DFT-PBEsol predicts that KSbF₆ (space group R-3) has a lowest zone-center optical phonon frequency (negative if imaginary) of 56.86 1/cm.
MACE-MPA-0 (machine-learned potential) gives PuSb (space group P6₃/mmc) (remark: without LO-TO splitting) a top zone-centre optical mode of 125 1/cm.
PET-OMAD-S (machine-learned potential) gives AgIr₅ (space group P4/mmm) (on the lattice of Ir5Cu) a C44 of 235.0 GPa, a ν (Hill average) of 0.269, a polycrystalline longitudinal elastic wave velocity v_l of 5.583 km/s, a transverse elastic wave velocity in the polycrystal of 3.140 km/s and a Debye temperature from elastic wave velocities of 434.6 K.
HSE06+D3(BJ) predicts that C₂₂H₁₈N₂O₂S₄ (space group P2₁/c) (at 2 GPa) (remark: doubtful: the cell isn't fully relaxed) has a calculated E_gap of 1.95 eV.
rev-vdW-DF2 predicts that Mo₂NbS₃Se₃ (space group P3m1) (+1% uniaxial strain along [1-100]) has a calculated E_gap of 0.00 eV.
hybrid DFT (HSE06) gives BeMgSi₂As₄ (space group I-4) (-3% biaxial strain in the (001) plane) a cell volume per atom of 20.3 A^3/atom.
DFT (LDA) gives NiTi₂ZrSi₄ (space group Pm) (-3.6% biaxial strain in the (001) plane, other dimensions held) a DOS within ~0.2 eV of E_F of 0.530 states/eV per atom, a total energy per atom referenced to zero strain of 51.11 meV atom⁻¹ and an average of the two in-plane principal stresses (tension taken as positive) of -16.83 GPa.
MACE-MPA-0 (machine-learned potential) gives Mo₄Ta₂C₃ (space group C2/m) (-0.8% biaxial strain in the (001) plane) a total energy per atom referenced to zero strain of 1.929 meV atom⁻¹ and an average of the two in-plane principal stresses (tension taken as positive) of -3.062 GPa.
hybrid DFT (HSE06) gives BeO2 (space group Pa-3) a calculated minimum direct band gap of 7.093 eV.
DFT-PBEsol predicts that In₂Ba₃O₆ (space group I4/mmm) has a hole eff. mass (directional harmonic avg.) of 0.937 m0 and a median optical transition energy E_med of 7.086 eV.
hybrid DFT (HSE06) gives SbTaO₄ (space group Cmc2₁) a calculated E_gap of 3.41 eV. In the lab, SbTaO4 (Pna21) shows a band gap of 3.7 eV (powder, diffuse reflectance).
HISS gives Ni₆PtPd₃ (space group Pm) (Pm order with 18% unlike pairs) a calculated E_gap of 0.00 eV.